DFT results

According to DFT (r2SCAN), NaAuSe2 (C2/m) has a mean atomic volume of 26.0 A^3/atom. When NaAuSe2 (P21/c) is measured, the volume is 23.74 Å³/atom (diffraction).
According to RPA@PBEsol, Ni2AlB2 (Cmmm) (remark: doubtful: it includes the strain energy of another functional's geometry) has a formation energy of -0.17 eV atom⁻¹.
At the DFT (r2SCAN) level, SrBF₅ (Pmn2₁) shows a median energy of optical excitations of 18.40 eV.
According to DFT (LDA), TeO₂ (C2/c) has a CBM effective mass of 0.44 m0.
According to PBEsol+D3(BJ), AgNCO (Pm) has a mean atomic volume of 12.6 A^3/atom.
At the hybrid DFT (HSE06) level, spinel Mg₂GeO₄ (at a pressure of 5 GPa) shows a theoretical band-gap energy of 5.50 eV. In the lab, Mg2GeO4 (spinel, Fd-3m) shows an optical gap of 5.1 eV (film, spectroscopic ellipsometry).
According to PBEsol+SOC, RbCoCrF6 (P312) has a max. atomic spin moment ms of 2.808 Bohr magnetons and a maximum on-site orbital magnetic moment (absolute value) of 1.122 Bohr magnetons.
According to DFT-PBEsol, Ni2Si3Ge (Pn-3m) has a formation energy of -0.37 eV atom⁻¹.
At the DFT-PBEsol level, K₂NaTa₃O₉ (P3̄m1) shows a mean atomic volume of 12.6 A^3/atom.
At the MACE-MPA-0 (machine-learned potential) level, Mn5CoPd3Pt (P4mm) shows a mean atomic volume of 14.6 A^3/atom.
According to hybrid DFT (HSE06), Ag3CuBr8 (R-3m) (at 2 GPa) (remark: doubtful: the run may have ended in a false, metastable or unconverged electronic or spin state) has an average DOS within approximately ±0.4 eV of the Fermi level of 0.467 states/eV per atom.
At the HSE06+D3 level, dry ice (CO₂) (at a pressure of 2 GPa) shows a theoretical smallest direct gap of 8.791 eV.
At the optB88-vdW level, NbSnPtTe6 (R3) (+1% biaxial strain in the (0001) plane) shows a theoretical band-gap energy of 0.00 eV.
According to DFT (r2SCAN), NaFe₂BiO₆ (R3) (AFM stacking of FM (0001) layers) has a mean atomic volume of 10.9 A^3/atom.
At the MS-B86bl level, Ni₄PtAl₃ (P4/mmm) (remark: doubtful: it includes the strain energy of another functional's geometry) shows a formation energy of -0.64 eV atom⁻¹.
At the SevenNet-l3i5 (machine-learned potential) level, Al₇N₃Sb₂As₂ (P1) shows a G_VRH of 28.35 GPa, a Young's modulus (Voigt–Reuss–Hill average) of 76.65 GPa, a Poisson's ratio (Voigt–Reuss–Hill average) of 0.352, a longitudinal sound velocity vl (polycrystalline) of 5.440 km s⁻¹, an aggregate shear-wave velocity VS of 2.603 km s⁻¹ and a Debye temperature from elastic constants of 334.4 K.
According to r2SCAN+D3(BJ), ZrSnSe₂Te₂ (P3̄m1) has a mean atomic volume of 29.2 A^3/atom.
According to DFT-PBEsol, FePb₂SeTe₂ (C2/m) has a formation energy of -0.11 eV atom⁻¹.
At the DFT-PBEsol level, HfN (F4̄3m) shows a formation energy of -1.60 eV atom⁻¹. When HfN (NaCl type, Fm-3m) is measured, the formation enthalpy is -369.4 kJ/mol.
According to r2SCAN+D3(BJ), GeS (Imma) (at a pressure of 1.5 GPa) has a theoretical band-gap energy of 0.23 eV. Measurements on GeS (orthorhombic, Pnma) at ambient pressure find a band gap of 1.8 eV.
At the PET-OMat-S (machine-learned potential) level, MgZrPdIn (F4̄3m) shows a formation energy of -0.43 eV atom⁻¹.
According to DFT (LDA), MgPb₃S₄ (C2/m) (under biaxial strain of +2% in the (001) plane) has a CBM effective mass of 0.26 m0.
At the r2SCAN+rVV10 level, NiOF3 (C2/m) (-2.4% uniaxial strain along [010], other dimensions held) shows a mean nearest-neighbour distance of 1.722 Å, a minimum first-shell distance around F of 1.764 Å and a maximum first-shell F–neighbour separation r_max of 2.015 Å.
At the GAM level, Au₄GeSb₃ (Pm3̄m) shows a formation energy of 0.18 eV atom⁻¹.